First-principles data

compound  space group  system  method  remark  V/N [A^3/atom]  experiment
rhombohedral Li2ReS3  R-3c, No. 167  -  r²SCAN  -  14.7  -
ordered Mg<sub>0.5</sub>Hg<sub>0.5</sub>S  I-42d  -  r²SCAN  -  24.2  -
NbCo<sub>4</sub>Cu  F-43m  -  GGA-PBEsol  -  11.5  -
NbPt<sub>3</sub>  I4/mmm  -  GGA-PBEsol  -  15.4  NbPt3 (P21/m): volume = 15.35 Å³/atom (diffraction)
PdPt<sub>2</sub>NiGe<sub>2</sub>  P3m1  -  GGA-PBEsol  -  14.7  -
CoAg2NiAl4  Pmmm  -  rVV10  -  14.4  -
LaAg<sub>2</sub>Pb<sub>2</sub>  I4/mmm  -  GGA-PBEsol  -  25.6  -
V<sub>2</sub>Ru<sub>3</sub>Ge<sub>2</sub>  R3m  -  PET-OMat-S (machine-learned potential)  -  14.7  -
W<sub>4</sub>B<sub>3</sub>C<sub>3</sub>  Amm2  1 + 1 superlattice  GGA-PBEsol  doubtful: the cells may differ in a second way, such as a distortion that only some of them made, so their differences needn't come from the stated change  11.2  -
Au<sub>2</sub>Ga  I4/mmm  -  HSE  -  17.1  Au2Ga (Cmc21): volume = 16.81 Å³/atom (diffraction)
Ru<sub>2</sub>BC  P-6m2  3 + 3 superlattice  MS-PBEl  -  9.9  -
CdTiAlGa  Pmm2  2 + 2 superlattice  GGA-PBEsol  -  16.4  -
Hf<sub>2</sub>Au<sub>2</sub>InGa  R3m  1 + 1 superlattice  WC  -  20.9  -
PtAlIn  P4/nmm  1 + 1 superlattice  HSE12s  -  19.4  -
YbPt<sub>2</sub>As<sub>2</sub>  Fmmm  -  PET-OMat-S (machine-learned potential)  -  19.2  -
Hf<sub>4</sub>Ga<sub>2</sub>BC  R3m  2 + 2 superlattice  GGA-PBEsol  -  16.5  -